First-principles data

Q: What does HSE06 give for strontium lead titanium oxide (Sr7PbTi12O32) in No. 8?
A: The mean atomic volume is 13 Å³/atom.

Q: What does r2SCAN+U give for CaLaFeWO6 in P21?
A: The mean atomic volume is 12 Å³/atom.

Q: What does r2SCAN give for HoCo4Ni in P-6m2?
A: The mean atomic volume is 14 Å³/atom.

Task: estimate the PBEsol result for the Ta-W compound Ta3W2 in No. 139.
Answer: mean atomic volume 17 Å³/atom

Task: estimate the r2SCAN+rVV10 result for lanthanum platinum arsenide (LaPt3As) in No. 129.
Answer: mean atomic volume 19 Å³/atom

Q: What does r2SCAN give for Y3GeS2 in No. 71?
A: The mean atomic volume is 23 Å³/atom.

Task: estimate the r2SCAN+rVV10 result for BaTeS3 in No. 62.
Answer: mean atomic volume 28 Å³/atom

Task: estimate the r2SCAN result for Ta3Ga2C in P4132.
Answer: mean atomic volume 14 Å³/atom

Q: What does r2SCAN give for sodium hafnium nitride (NaHf4N5) in No. 87?
A: The mean atomic volume is 12 Å³/atom.

Q: What does r2SCAN give for thorium cobalt silicide (ThCo3Si2) in No. 191?
A: The mean atomic volume is 14 Å³/atom.

Task: estimate the r2SCAN result for yttrium bismuth niobium oxide (YBi15Nb16O64) in No. 1.
Answer: mean atomic volume 14 Å³/atom

Task: estimate the r2SCAN result for PbCu3S4 in I-42m.
Answer: mean atomic volume 20 Å³/atom

Q: What does r2SCAN+rVV10 give for MnIn15Sb8P8 in No. 5?
A: The mean atomic volume is 29 Å³/atom.

Task: estimate the HSE06 result for Ba2MgB6O12 in No. 148.
Answer: mean atomic volume 12 Å³/atom
When it is measured, the volume is 11.57 Å³/atom (293 K, diffraction).

Task: estimate the r2SCAN result for ZrPdSi in Pnma.
Answer: mean atomic volume 16 Å³/atom

Q: What does r2SCAN+rVV10 give for ThB12 (thorium dodecaboride) in No. 225?
A: The mean atomic volume is 8 Å³/atom.